Computed values

1. P10Si7Sr [P1, No. 1]: r2SCAN meta-GGA formation energy -0.34 eV/atom
2. Sn3GeO8 [Immm], Cl on O's site: a hydrogen-like model (on r²SCAN's band mass) (remark: a hydrogen-like estimate) depth of the defect donor level from the conduction band edge (HSE06 hybrid functional) 0.02 eV, deepest defect transition level measured from the nearer of the VBM and CBM (HSE06) 0.02 eV
3. BaGeN2 [Cmce]: r2SCAN meta-GGA ρ_calc 5.96 g/cm3, ΔE vs. competing phases -85 meV/atom, cohesive energy per atom 4.56 eV/atom
4. BaTiO3 [Amm2]: HSE06 hybrid DFT calculated band-gap energy 3.76 eV [expt.: BaTiO3 (P4mm): band gap = 3.2 eV (undoped)]
5. GaGeHf [Cmcm, No. 63], (131)-oriented surface: r2SCAN meta-GGA surface energy γ 1.41 J/m^2
6. Fe7Ni2 [P-3m1, No. 164], (01-13)-oriented surface: r2SCAN meta-GGA r2SCAN energy change on adsorption of H2 without dissociation -0.24 eV
7. CsCdBr3 [P63/mmc]: HSE06 hybrid DFT calculated band-gap energy 4.12 eV [expt.: optical gap = 4.1 eV (experimental value quoted from earlier work)]
8. BaNi2Zn9 [I41/amd, No. 141]: r²SCAN+rVV10 Wulff shape elongation 1, equilibrium crystal shape (ECS) flatness 1.01, fractional area of the dominant set of symmetry-equivalent faces on the Wulff polyhedron 22 %, mean surface energy of the equilibrium morphology 1.29 J/m^2, formation energy of a 5 nm nanoparticle -0.066 eV/atom, sphericity (Wulff construction) 0.98
9. Cu8Ge3 [C2/m, No. 12]: r²SCAN+rVV10 average volume per atom 12.4 A^3/atom
10. Sb2Se2Te [R3m, No. 160], (11-20)-oriented surface: r2SCAN meta-GGA (remark: on (11−20), next to Sb and Se) ΔE‡_diss from H2(g) (r²SCAN) 0.984 eV, transition-state energy ETS for dissociative adsorption of H2 (r²SCAN) 0.98 eV
11. RbCu3S2 [C2/m]: HSEsol magnetic moment 0.00 μB/atom
12. Na2O7Sn3 [Pnma, No. 62]: r2SCAN meta-GGA average volume per atom 12.7 A^3/atom
13. Ca8NaO50Si10SmTi10 [P1, No. 1]: r2SCAN meta-GGA G 72 GPa, tensile modulus 182 GPa
14. Cd3O2S [Cc, No. 9]: r2SCAN meta-GGA formation energy -1.02 eV/atom
15. BGe3V5 [P63/mcm, No. 193], (11-22)-oriented surface: r2SCAN meta-GGA surface energy γ 2.22 J/m^2
16. Ga2O6Sr3 [I4/mmm, No. 139], interstitial sodium: a hydrogen-like model (on r²SCAN's band mass) (remark: a hydrogen-like estimate) position of the defect's donor level below E_CBM 0.02 eV, ionization energy of the deepest defect level, measured from the nearer band edge 0.02 eV